Computed values

PET-OMAD-S (machine-learned potential) predicts that MgCu (P4mm) has a ΔE_f of 0.0 eV/atom.

PBE+D3(BJ) predicts that 1T-hafnium diselenide (No. 164) (+1.6% biaxial strain in the (0001) plane) has an out-of-plane strain ε_⊥ for the (0001) orientation of -0.640 %.

PBE predicts that MgSnN2 (P3m1) (on the lattice of MgGeN2) has an incompressibility of 218 GPa.

Measurements on SrF2 (Fm-3m) find a shear modulus of 34.95 GPa (fluorite, 298 K, Hill average of single-crystal constants, ultrasonic pulse), a Young's modulus of 90 GPa, a C11 of 124 GPa, a C12 of 45 GPa (single crystal) and a C44 of 31.3 GPa (CaF2 type, single crystal, 298 K). PBE gives cubic strontium fluoride (No. 225) a Hill shear modulus of 32.01 GPa, a Hill Young's modulus E_H of 82.51 GPa, an elastic stiffness constant C11 of 116.6 GPa, an elastic stiffness constant C12 of 39.35 GPa and an elastic stiffness constant C44 of 28.23 GPa.

r2SCAN+rVV10 predicts that CdAl2SnO6 (P-3m1) (remark: doubtful: it includes the strain energy of another functional's geometry) has a ΔE_f of -2.3 eV/atom.

SevenNet-l3i5 (machine-learned potential) predicts that TiTaN2 (P3m1) (remark: without LO-TO splitting) has a maximum zone-center phonon frequency (no LO-TO splitting) of 519 cm⁻¹.

As measured, unstrained LiCl (Fm-3m) has a volume of 17.00 Å³/atom (diffraction). PBEsol predicts that lithium chloride (No. 186) (-1.6% biaxial strain in the (0001) plane) has an average volume per atom of 20 Å³/atom.

Experiment gives TiO2 (I41/amd) at ambient pressure an optical gap of 3.2 eV (the edge, not the first allowed direct transition, at room temperature, by optical absorption). HSE06 predicts that anatase TiO2 (I41/amd) (at 4 GPa) has a computed VBM–CBM gap of 3.5 eV.

PET-OMAD-S+D3(BJ) (machine-learned potential) predicts that HfZr3O8 (No. 123) (at 4.5 GPa) has an average volume per atom of 10 Å³/atom.

PET-OMat-S (machine-learned potential) gives Mg5S3SeTe (No. 160) (remark: without LO-TO splitting) a maximum zone-center phonon frequency (no LO-TO splitting) of 379 cm⁻¹.

When unstrained SiO2 (quartz, P3121) is measured, the refractive index is 1.544 (optical frequencies) and the size of the birefringence is 0.009 (approximate value). When unstrained SiO2 (α-quartz, P3121) is measured, the electronic permittivity is 2.4. r2SCAN+D3(BJ)-ATM predicts that alpha-quartz silica (+3% biaxial strain in the (0001) plane, other dimensions held) has a lowest optical phonon frequency at Γ (imaginary shown as negative) of 116.5 cm⁻¹, an average high-frequency dielectric constant of 2.334, an orientationally averaged refractive index in the long-wavelength limit of 1.528 and a signed birefringence (n_ε − n_ω) of 0.001.

PW91 gives ZrHfCo4Si4 (No. 65) a density of states N(E) averaged over approximately E_F ± 0.2 eV of 0.541 states/eV per atom.

Measurements on Al (Fm-3m) find a plasma energy of 15.3 eV (Drude fit to optical data), a plasma energy of 12.5 eV (298 K, intraband Drude strength, optical), a plasma energy of 15.2 eV (from fit of measured dielectric function to free-electron model, optical) and a product of resistivity and mean free path of 7.6 10⁻¹⁶ Ω m² (single crystal, by Fuchs' model, residual resistivity against thickness). optB88-vdW gives aluminum (No. 141) a density of states N(E) averaged over approximately E_F ± 0.2 eV of 0.504 states/eV per atom, an average Fermi velocity of 13.46 10⁵ m/s, a polarization-averaged intraband plasma energy of 12.22 eV, a bare in-plane plasma frequency ω_p,ab of 11.80 eV, a ħω_p,c of 13.04 eV and a directionally averaged resistivity–mean free path product of 4.872 10⁻¹⁶ Ω m².

PBE predicts that CuCdSSe (No. 25) has a transverse acoustic velocity v_T in polycrystalline form of 1.459 km/s and a Debye temperature (elastic) of 171.4 K.

When Zr2CS (211 MAX phase, hexagonal, P63/mmc) at ambient pressure is measured, the band gap is 0 eV (metallic, no gap). LDA predicts that zirconium carbosulfide MAX phase (at 5 GPa) has a computed VBM–CBM gap of 0.0 eV.

r²SCAN gives rock-salt lanthanum arsenide (No. 225) (-3% biaxial strain in the (001) plane) (remark: doubtful) a density of states N(E) averaged over approximately E_F ± 0.2 eV of 0.053 states/eV per atom.